MgYNiCu intermetallic (space group #216) | r²SCAN | formation energy: -0.18 eV/atom
tetragonal platinum monosulfide, uniaxial strain ∥ [100]: -1.5% | HSE | volume: 18.5 Å³/atom; vs measured: unstrained PtS (P42/mmc): volume = 18.36 Å³/atom (diffraction)
SrCu intermetallic (space group #166), uniaxial strain ∥ [0001]: -1% | r²SCAN+SOC | volume: 30.9 Å³/atom
MgHfIr<sub>2</sub> intermetallic (space group #225) | SevenNet-0 (machine-learned potential) (remark: without LO-TO splitting) | highest zone-center phonon frequency: 251 cm-1
GaCoF6 (space group R-3) | GGA-PBEsol | volume: 11.9 Å³/atom
SrCaAu<sub>2</sub>Ga<sub>2</sub> intermetallic (space group #164), uniaxial strain ∥ [1-100]: +0.75% | SevenNet-0 (machine-learned potential) (remark: without LO-TO splitting) | highest zone-center phonon frequency: 175 cm-1
CaFe<sub>2</sub>Al<sub>3</sub> intermetallic (space group #123), constrained to the CaRu<sub>2</sub>Al<sub>3</sub> lattice | GGA-PBEsol | lowest optical phonon at the zone centre (negative if imaginary): 126.9 cm⁻¹
NaPt<sub>2</sub>Se<sub>3</sub> (sodium platinum selenide) (space group #166) | r²SCAN+D3(BJ) | formation energy: -0.65 eV/atom
AsP<sub>2</sub>SeY<sub>4</sub> (space group #10) | rev-vdW-DF2 | density of states within about 0.2 eV of the Fermi level: 0.215 states/eV per atom
YLaRu<sub>2</sub>Sn<sub>2</sub> intermetallic (space group #99) | GGA-PBEsol | elastic constant C33: 123.4 GPa | elastic constant C44: 14.64 GPa | Drude plasma energy (mean over directions): 2.665 eV | Drude plasma energy (in the basal plane): 2.763 eV | Drude plasma energy (along c): 2.457 eV | resistivity times mean free path, ρλ (mean over directions): 21.11 10⁻¹⁶ Ω m²
CdCu<sub>2</sub>Se<sub>3</sub>SnTe (space group #8), -1.5% equibiaxial strain in (010) | LAK | calculated smallest direct gap: 0.224 eV
GeRu<sub>3</sub>Si<sub>2</sub> (space group #123) | PET-MAD-S 1.6 (machine-learned potential) | lowest optical phonon at the zone centre (negative if imaginary): 88.84 cm⁻¹
Li<sub>2</sub>Al intermetallic (space group #12) | r²SCAN | density: 1.332 g/cm³ | mean distance to the nearest neighbour: 2.743 Å | lattice constant a: 10.66 Å | lattice constant b: 2.869 Å | lattice constant c: 6.874 Å | β of the conventional cell: 104.1 °
Ga2AlBAs4 (space group R3m) | GFN1-xTB (tight binding) (remark: without LO-TO splitting) | highest zone-center phonon frequency: 588 cm-1
Mo<sub>2</sub>Zn intermetallic (space group #164), constrained to the Mo<sub>2</sub>Al lattice | r²SCAN | phonon-limited resistivity at 300 K: 11.1 μΩ cm
Cd<sub>4</sub>HgSe<sub>2</sub>Te<sub>3</sub> (space group #160) | mBEEF (remark: doubtful: it includes the strain energy of another functional's geometry) | formation energy: -0.52 eV/atom
TaNi2Si2 (space group I4/mmm), at 10 GPa | r²SCAN | volume: 12.1 Å³/atom
La2CuBiS5 (space group Ima2) | r²SCAN+D4 | hole mass (harmonic mean over directions): 1.546 m_e
Cd4HgSeTe4 (space group I-4), +2.4% uniaxial strain along [110], other dimensions held | rev-vdW-DF2 (remark: doubtful: the gap is so narrow that the bands may be crossed or inverted) | calculated smallest direct gap: 0.090 eV
Ga<sub>2</sub>LuAlS<sub>6</sub> (gallium lutetium aluminum sulfide) (space group #146) | r²SCAN | hole mass (harmonic mean over directions): 0.963 m_e
BeCdHg<sub>2</sub>Te<sub>4</sub> (beryllium cadmium mercury telluride) (space group #111) | GGA-PBEsol | elastic Debye temperature: 170.2 K
MoCoSi (molybdenum cobalt silicide) (space group #189) | MACE-MPA-0 (machine-learned potential) | volume: 12.4 Å³/atom
GaAl4P2As3 (space group I-4m2), -0.75% uniaxial strain along [110] | r²SCAN | calculated smallest direct gap: 1.875 eV
In<sub>2</sub>GaAl<sub>2</sub>N<sub>5</sub> (indium gallium aluminum nitride) (space group #119) | SevenNet-l3i5 (machine-learned potential) | elastic constant C44: 103.9 GPa | Poisson's ratio (Hill average): 0.292 | Vickers hardness (empirical estimate): 11.37 GPa | longitudinal speed of sound in a polycrystal: 6.856 km/s | transverse speed of sound in a polycrystal: 3.713 km/s | elastic Debye temperature: 526.4 K